When orthorhombic DyH3NiO7S [No. 62] is calculated with r2SCAN+U, the H a-axis RMS displacement at 298 K is 0.167 Å, the u_rms(H) along b at 298 K is 0.137 Å, the u_rms of H along c at 298 K is 0.147 Å, the S a-axis RMS displacement at 298 K is 0.068 Å, the u_rms(S) along b at 298 K is 0.085 Å and the u_rms of S along c at 298 K is 0.075 Å.

When CuGaTeSe [I212121] is calculated with r2SCAN+rVV10, the calculated lowest direct bandgap including spin-orbit interaction is 0.44 eV. As measured, CuGaTeSe (I-42d) has a band gap of 1.4 eV (film, optical transmittance and reflectance).